Computed values

1. tetragonal Ti2BiKO6 [I-42m]: DFT-PBEsol volume 11.6 Å³ per atom
2. Sc4RuNi6Al6 [Im-3m]: DFT-PBE volume 14.9 Å³ per atom
3. wurtzite InN, +3% uniaxial strain along [0001]: vdW-DF-cx energy relative to the unstrained cell 7.267 meV/atom, uniaxial stress, positive in tension 4.926 GPa
4. monoclinic PdCo3SiGe [Pm]: DFT-r2SCAN magnetic moment 0.46 μB per atom
5. monoclinic Sn4SSeTe2 [C2/m]: MACE-MPA-0 (machine-learned potential) bulk modulus 43 GPa
6. rhombohedral FeBiO3 [R3c], +1% biaxial strain in the (0001) plane: DFT-PBE (remark: not the ground state) density of states within about 0.2 eV of the Fermi level 0.549 states/eV per atom, spin polarisation near the Fermi level -52.37 %, largest spin moment on one atom 3.503 μB; vs experiment: unstrained FeBiO3 (R3c): ordered moment = 3.8 μB (for Fe, approximate)
7. monoclinic NbTaLi6O16 [C2]: HSE06@PBE calculated band gap 4.56 eV
8. pyrochlore Os2Cd2O7, -3% uniaxial strain along [111]: DFT-PBEsol density of states within about 0.4 eV of the Fermi level 0.557 states/eV per atom, energy relative to the unstrained cell 8.792 meV/atom, uniaxial stress, positive in tension -7.518 GPa
9. orthorhombic CrGe2S3 [Immm]: DFT (LDA) magnetic moment 0.67 μB per atom
10. 1T-PtTe2, -1.5% biaxial strain in the (10-10) plane: DFT-r2SCAN (remark: without LO-TO splitting) highest zone-center phonon 172 cm⁻¹
11. α-cristobalite SiO2 [P4_12_12]: DFT-PBEsol elastic constant C33 45.88 GPa, elastic constant C44 63.55 GPa, Poisson's ratio (Hill average) -0.029, longitudinal speed of sound in a polycrystal 5.180 km/s, transverse speed of sound in a polycrystal 3.715 km/s, elastic Debye temperature 512.6 K; vs experiment: C33 = 42.4 GPa (single crystal, Brillouin scattering), C44 = 67.2 GPa (Brillouin scattering), Poisson's ratio = -0.16 (α-cristobalite, average over directions), Debye temperature = 475 K (cristobalite, low-temperature limit); SiO2 (amorphous): longitudinal speed of sound = 5968 m/s (293 K); SiO2 (amorphous, vitreous silica): transverse speed of sound = 3750 m/s (ultrasonics)
12. monoclinic VMoTa2C4 [C2/m], -1% biaxial strain in the (001) plane: DFT-PBEsol volume 10.1 Å³ per atom
13. bcc Ag: rev-vdW-DF2 density of states within about 0.2 eV of the Fermi level 0.282 states/eV per atom, mean Fermi velocity 13.81 10⁵ m/s, elastic constant C11 95.52 GPa, elastic constant C12 105.3 GPa, elastic constant C44 60.78 GPa
14. monoclinic PtNbTe4 [P2/m]: DFT-r2SCAN density of states within about 0.2 eV of the Fermi level 0.608 states/eV per atom
15. monoclinic ordered In0.4Al0.6As [C2], +2% biaxial strain in the (001) plane: SevenNet-l3i5+D3(BJ) (machine-learned potential) energy relative to the unstrained cell 5.896 meV/atom, mean in-plane stress, positive in tension 1.874 GPa
16. TlSr2AsCl2 [P-6m2]: revPBE density of states within about 0.2 eV of the Fermi level 0.654 states/eV per atom
17. rhombohedral ordered Al0.8In0.2N [R-3m]: DFT-PBE (remark: doubtful: it includes the strain energy of another functional's geometry) formation energy -1.00 eV per atom
18. TiO2 [P3121]: rigid-ion Morse (force field) elastic constant C44 11.59 GPa, Poisson's ratio (Hill average) 0.407, longitudinal speed of sound in a polycrystal 7.004 km/s, transverse speed of sound in a polycrystal 2.777 km/s, elastic Debye temperature 349.9 K; vs experiment: TiO2 (phase not stated): Poisson's ratio = 0.268 (single crystal), Debye temperature = 781 K (298 K, from elastic constants, sound velocities); TiO2 (rutile, P42/mnm): longitudinal speed of sound = 9.21 km/s (isotropic polycrystalline average), transverse speed of sound = 5.4 km/s (single crystal)
19. orthorhombic ordered W0.75Mo0.25Se2 [Imm2], +1% biaxial strain in the (001) plane: r2SCAN+rVV10 (remark: doubtful) electron effective mass 0.50 electron masses
20. CsCl-type AuMg: PET-MAD-S 1.6 (machine-learned potential) volume 17.6 Å³ per atom; vs experiment: volume = 17.48 Å³/atom (diffraction)
21. monoclinic ordered Si0.125Ge0.875 [Cm], -2% biaxial strain in the (010) plane: DFT-r2SCAN energy relative to the unstrained cell 11.11 meV/atom, mean in-plane stress, positive in tension -3.902 GPa
22. Hf2CN [R-3m], -1% biaxial strain in the (0001) plane: PET-MAD-S 1.6 (machine-learned potential) energy relative to the unstrained cell 3.496 meV/atom, mean in-plane stress, positive in tension -4.705 GPa
23. TlNaH2O2 [Pm]: DFT-PBEsol calculated band gap 1.88 eV
24. hexagonal Ga2CuInO4 [P-6m2]: DFT-PBEsol volume 11.8 Å³ per atom
25. HfWCoSi2 [I-4m2], +3% biaxial strain in the (001) plane, other dimensions held: DFT-PBEsol magnetic moment 0.17 μB per atom
26. orthorhombic VNbO5 [Pnma]: DFT-PBEsol longest distance from V to its first shell of neighbours 1.733 Å
27. monoclinic BaO6BrCl [Cc], +0.8% biaxial strain in the (010) plane: PBE+D3 calculated band gap 3.98 eV
28. cubic RhRu3 [Pm-3m], +1% biaxial strain in the (110) plane: DFT-PBEsol lowest optical phonon at the zone centre (negative if imaginary) 105.7 cm⁻¹
29. monoclinic GeSi2N4 [Pm], -3% biaxial strain in the (100) plane: HSE06@PBE calculated smallest direct gap 5.471 eV
30. AlAs [Cmcm]: GFN1-xTB (tight binding) (remark: doubtful) energy relative to the zinc blende structure -92.22 meV/atom
31. hexagonal AlTi3 [P6_3/mmc], +0.5% uniaxial strain along [0001]: EAM (force field) energy relative to the unstrained cell 0.246 meV/atom, uniaxial stress, positive in tension 0.915 GPa
32. triclinic FeMn2Sc3O9 [P-1]: DFT-r2SCAN magnetic moment 0.53 μB per atom